First-principles data

Crystal; Space group; Theory; Heat of formation [eV atom⁻¹]; measured
NbRh3; Pm-3m, no. 221; AM05; -0.54; -
LiAlSi2O6; C2/c, no. 15; BLYP; -2.88; formation enthalpy = -729.2 kcal/mol (α-spodumene, 298 K)
zircon-type ScPO4; I4_1/amd, no. 141; revPBE; -2.70; -
α-MnAs; -; PBE0; -0.40; formation enthalpy = -14 kcal/mol (298 K)
spinel CoCr2O4; Fd-3m; BEEF-vdW, with its ensemble's spread; -1.73; formation enthalpy = -1437.5 kJ/mol (298.15 K)
bowieite (Rh2S3); -; r2SCAN+D4; -0.65; formation enthalpy = -260 kJ/mol (298 K, thermochemical tables)
VOCl; Pmmn; r²SCAN; -2.23; formation enthalpy = -149 kcal/mol (TiOCl type, single crystal, recommended value)
Zr3Al; Pm-3m; vdW-DF3-opt2; -0.31; -